Calculated properties

We ran SevenNet-0+D3(BJ) (machine-learned potential) on Ta2O5 (space group Pbam) (remark: doubtful: it relaxed to a cell whose proportions differ from the given one's by over 8%) and found that its volume is 16.7 Å³/atom. Experiment gives Ta2O5 (Pmmm) a volume of 12.73 Å³/atom (diffraction). When rock-salt ZrN (space group Fm-3m) is calculated with RPBE, the volume is 12.4 Å³/atom. Experiment gives ZrN (Fm-3m) a volume of 11.99 Å³/atom (diffraction).